- Ti2TaAl3 (P-3m1): DFT (PBEsol) density of states within about 0.2 eV of the Fermi level 0.637 states/eV per atom, shear modulus (Hill average) 60.23 GPa, Young's modulus (Hill average) 156.1 GPa, elastic constant C11 227.9 GPa, elastic constant C12 123.4 GPa, elastic constant C13 37.44 GPa
- TaAuCuZn (F4̄3m, cubic): HSEsol computed band gap 0.00 eV
- DyPtSi₃ (I4mm, tetragonal): HSE12s density of states within about 0.2 eV of the Fermi level 0.246 states/eV per atom, spin polarisation near the Fermi level 3.48 %, largest spin moment on one atom 5.066 μB
- Co₂N (dicobalt nitride) (Pnnm, orthorhombic), +5.4% shear, axes [001] and [100]: hybrid DFT (HSE06) lowest optical phonon at the zone centre (negative if imaginary) 148.2 cm⁻¹
- ordered In₀.₇₅Al₀.₂₅N (Pm, monoclinic): revPBE0 computed band gap 2.12 eV
- alpha-sodium azide: mBJ computed band gap 5.41 eV
- La₃FeBi (R3m, rhombohedral), under biaxial strain of -1% in the (0001) plane: vdW-DF3-opt1 volume 28.1 Å³ per atom
- Ti (Fddd): DFT (PBEsol) density of states within about 0.2 eV of the Fermi level 1.995 states/eV per atom, mean Fermi velocity 2.408 10⁵ m/s
- Ba2LaBiO6 (Fm-3m): revM06 computed smallest direct gap 6.235 eV; vs experiment: Ba2LaBiO6 (monoclinic double perovskite, C2/m): optical gap 1.77 eV (powder, diffuse reflectance)
- V₂Fe (P3̄m1, trigonal), under 5 GPa: HISS density of states within about 0.2 eV of the Fermi level 0.222 states/eV per atom
- Na₂AcYSe₄ (P2/m, monoclinic): DFT (PBEsol) (remark: doubtful) electron effective mass 0.50 electron masses
- SiGe₂ (Pnnm, orthorhombic): r2SCAN+rVV10 volume 17.9 Å³ per atom
- BaSrCdAs2 (Cmc21), -3% biaxial strain in the (001) plane, other dimensions held: DFT (r2SCAN) (remark: without LO-TO splitting) highest zone-center phonon 196 cm⁻¹
- Ca₃WO₆ (tricalcium tungstate) (C2/m, monoclinic): DFT (r2SCAN) volume 13.1 Å³ per atom; vs experiment: Ca3WO6 (P21/c): volume 12.91 Å³/atom (diffraction)
- NbAuAl (I4mm, tetragonal): DFT (r2SCAN) resistivity times mean free path, ρλ (in the basal plane) 10.24 10⁻¹⁶ Ω m², resistivity times mean free path, ρλ (along c) 25.78 10⁻¹⁶ Ω m², energy relative to the P63/mmc structure -10.19 meV/atom
- Cu2HgBr2ClI (P1): DFT (LDA) (remark: doubtful: it includes the strain energy of another functional's geometry) energy of mixing from Cu2HgBr3I and Cu2HgCl3I in the P1 structure 0.286 meV/atom
- Sr3Sc2O6 (I4/mmm), +2.4% biaxial strain in the (001) plane: DFT (r2SCAN) (remark: without LO-TO splitting) highest zone-center phonon 698 cm⁻¹
- NaIF₂ (P6₃/mmc, hexagonal): DFT (PBEsol) (remark: doubtful: the cell is unstable against strain in DFT) elastic constant C11 36.27 GPa, elastic constant C12 13.27 GPa, elastic constant C13 15.53 GPa, elastic constant C33 51.89 GPa, elastic constant C44 -27.27 GPa
- TaCu₂Al (P4mm, tetragonal): DFT (LDA) density of states within about 0.2 eV of the Fermi level 0.376 states/eV per atom, mean Fermi velocity 5.804 10⁵ m/s
- KLiO (I4/mmm): DFT (r2SCAN) formation energy -1.48 eV per atom
- GaAl₄SbAs₄ (Imm2, orthorhombic), under 6 GPa: DFT (PBEsol) (remark: doubtful) mean electronic relative permittivity 10.33, long-wavelength refractive index (mean over directions) 3.215
- WV₂ (Fd3̄m, cubic), lattice parameters set to TaV₂ values: LAK computed band gap 0.00 eV
- Ga2Sc2AlN5 (R3m), at 12 GPa: DFT (r2SCAN) (remark: without LO-TO splitting) highest zone-center phonon 774 cm⁻¹
- WTaNbMo₃ (Cmm2, orthorhombic): DFT (r2SCAN) electron-phonon coupling constant λ 0.283, electrons' mean free path at 300 K 15.69 nm
- wolframite-type gallium niobate: DFT (LDA) lowest optical phonon at the zone centre (negative if imaginary) 137.4 cm⁻¹
- LiCaCoH₆ (F4̄3m, cubic), under biaxial strain of -2% in the (110) plane: DFT (r2SCAN) computed band gap 2.53 eV
- GaAl₂P₂Sb (I4̄m2, tetragonal): DFT (PBEsol) elastic constant C13 53.76 GPa, elastic constant C33 110.5 GPa, elastic constant C44 48.55 GPa, Poisson's ratio (Hill average) 0.269, Vickers hardness (empirical estimate) 5.987 GPa, longitudinal speed of sound in a polycrystal 5.814 km/s
- ScGe (scandium monogermanide) (P2₁/m, monoclinic): DFT (r2SCAN) density of states within about 0.4 eV of the Fermi level 0.473 states/eV per atom, highest zone-centre vibration of the computed cell 267.6 cm⁻¹
- ordered GaP₀.₄As₀.₆ (I4̄m2, tetragonal): DFT (r2SCAN) bulk modulus 79 GPa
- CsIBr₂ (cesium dibromoiodide) (R3̄m, rhombohedral): DFT (r2SCAN) lowest optical phonon at the zone centre (negative if imaginary) 40.04 cm⁻¹, mean electronic relative permittivity 3.533, long-wavelength refractive index (mean over directions) 1.880, birefringence (extraordinary less ordinary index) 0.586
- Ti4PdHg (P4/mmm), on the lattice of Zr4PdHg: hybrid DFT (HSE06) (remark: without LO-TO splitting) highest zone-center phonon 234 cm⁻¹
- ZrTiAgIn (P4mm): MACE-MPA-0 (machine-learned potential) bulk modulus 92 GPa